Calculated properties

NbMoS2Se2 [P-6m2] by r²SCAN+rVV10 -> mean atomic volume 20 Å³ per atom
MgLaLuSiO6 [R3] by r²SCAN+D4 -> mean atomic volume 11 Å³ per atom
Hf2V3Pt [R-3m], -1.5% axial strain in the [0001] direction by OFR2 -> mean atomic volume 16 Å³ per atom
K2GaO2F [P-3m1] by PET-OMat-S (machine-learned potential) -> mean atomic volume 14 Å³ per atom
monoclinic Y2O3 [C2/m], +1.5% axial strain in the [100] direction by GGA-PBEsol -> mean atomic volume 14 Å³ per atom [observed: unstrained Y2O3 (Ia-3): volume = 14.81 Å³/atom (diffraction)]
NbMoSSe3 [P3m1] by GFN1-xTB (tight binding) (remark: doubtful: it relaxed to a cell whose proportions differ from the given one's by over 8%) -> mean atomic volume 18 Å³ per atom
In2BP3 [I-4m2] by DFT-LDA -> mean atomic volume 20 Å³ per atom
RbMgP [P4/nmm] by GGA-PBEsol -> mean atomic volume 26 Å³ per atom
Ru6AlSi [P4/mmm] by GGA-PBEsol -> mean atomic volume 13 Å³ per atom
MgPtPdSn [F-43m] by SevenNet-l3i5 (machine-learned potential) -> mean atomic volume 17 Å³ per atom
TiV5Sb2 [P-4m2] by SG4 -> mean atomic volume 15 Å³ per atom
Ba3As5PN8O6 [P1] by r²SCAN -> mean atomic volume 15 Å³ per atom
HfNi6Sn [P4/mmm] by PET-OMat-S (machine-learned potential) -> mean atomic volume 13 Å³ per atom
Pt4Cu3 [R3] by GGA-PBEsol -> mean atomic volume 14 Å³ per atom
TaNb3Ni2 [Amm2], under biaxial strain of -1.6% in the (100) plane by HISS -> mean atomic volume 15 Å³ per atom
Hf2ZrS3Se3 [P3m1], P = 1 GPa by DFT-LDA -> mean atomic volume 21 Å³ per atom
CNH6F [R3m], under biaxial strain of +1.5% in the (0001) plane by rVV10 -> mean atomic volume 8 Å³ per atom
Ag2InBS4 [I-4], under biaxial strain of +1% in the (001) plane by r²SCAN -> mean atomic volume 20 Å³ per atom
CoPS [P213] by r²SCAN -> mean atomic volume 13 Å³ per atom
Mg2SiGeSb4 [I-4] by HSE -> mean atomic volume 31 Å³ per atom
NaPSe2 [R-3m] by GGA-PBEsol -> mean atomic volume 21 Å³ per atom
CaMnRhP2 [I-4m2], +0.5% axial strain in the [100] direction by HSE -> mean atomic volume 15 Å³ per atom
HfIrSn [F-43m] by GGA-PBEsol -> mean atomic volume 21 Å³ per atom
YCo2B2 [I4/mmm] by r²SCAN+rVV10 -> mean atomic volume 12 Å³ per atom [observed: volume = 11.84 Å³/atom (diffraction)]
L21 TaFe2Al by r²SCAN -> mean atomic volume 13 Å³ per atom
YTi2N3 [I4/mmm] by r²SCAN+SOC -> mean atomic volume 11 Å³ per atom
SrRu2O6 [P-31m] by r²SCAN -> mean atomic volume 14 Å³ per atom
A15 Cr3Si, under biaxial strain of -1.2% in the (001) plane by PET-OMat-S (machine-learned potential) -> mean atomic volume 11 Å³ per atom [observed: unstrained Cr3Si (Pm-3n): volume = 11.81 Å³/atom (diffraction)]
LiAgTe [F-43m] by DFT-LDA -> mean atomic volume 21 Å³ per atom
HfSn2 [Cmcm], under biaxial strain of -0.75% in the (001) plane by AM05 -> mean atomic volume 22 Å³ per atom
ZrVN [P3m1] by GGA-PBEsol -> mean atomic volume 13 Å³ per atom
cristobalite-type AlPO4 [I-4] by B1WC -> mean atomic volume 16 Å³ per atom [observed: AlPO4 (P3121): volume = 12.89 Å³/atom (diffraction)]